revTPSS gives SrSiO3 (Pm-3m) a calculated electronic band gap of 2.97 eV.

BEEF-vdW gives ZnLaN (P4₂/mmc) a ΔH_f of -0.52 eV/atom.

Experimentally, unstrained SnZnCu2Se4 (I-4) has a highest zone-centre phonon of 236 cm⁻¹ (powder, Raman). PET-OMAD-S (machine-learned potential) gives stannite SnZnCu₂Se₄ (+1% biaxial strain in the (110) plane) (remark: without LO-TO splitting) a highest optical phonon frequency at Γ of 219 1/cm.

r2SCAN+rVV10 gives La3CuSnSe7 (P63) (-4.5% uniaxial strain along [11-20]) an atomic volume of 26.0 Å³/atom.

DFT (LDA) predicts that Rb₂TeS₂ (Cmc2₁) has a wavenumber of the lowest-lying optical phonon at the Brillouin zone centre (negative if imaginary) of 57.72 1/cm.

DFT (LDA) gives MoLaN₂ (P4/mmm) a ΔH_f of -1.37 eV/atom.

PBEsol+D3(BJ) gives ordered AgHg₂BSe₁.₅S₂.₅ (P1) (remark: doubtful: it includes the strain energy of another functional's geometry) an enthalpy of mixing ΔH_mix from the Pmn21 end members AgHg₂BS₄ and AgHg₂BSe₄ of -7.260 meV atom⁻¹.

DFT-r2SCAN predicts that RhNiP (F-43m) has a ΔH_f of -0.67 eV/atom.

DFT-r2SCAN gives BaAg2Si2 (I4/mmm) a wavenumber of the lowest-lying optical phonon at the Brillouin zone centre (negative if imaginary) of 66.37 1/cm.

DFT-PBEsol predicts that ZnHgBeS₃ (Imm2) (+0.75% biaxial strain in the (100) plane) (remark: without LO-TO splitting) has a highest optical phonon frequency at Γ of 535 1/cm.

PET-OMAD-S (machine-learned potential) gives AlPtGe (F-43m) (on the lattice of PtAlSn) a wavenumber of the lowest-lying optical phonon at the Brillouin zone centre (negative if imaginary) of 119.7 1/cm.

GFN1-xTB (tight binding) predicts that GeSn₆C (P3m1) has an elastic tensor component C11 of 59.04 GPa, an elastic tensor component C12 of 65.30 GPa, an elastic tensor component C13 of 56.09 GPa, an elastic tensor component C33 of 140.3 GPa and an elastic tensor component C44 of 11.81 GPa.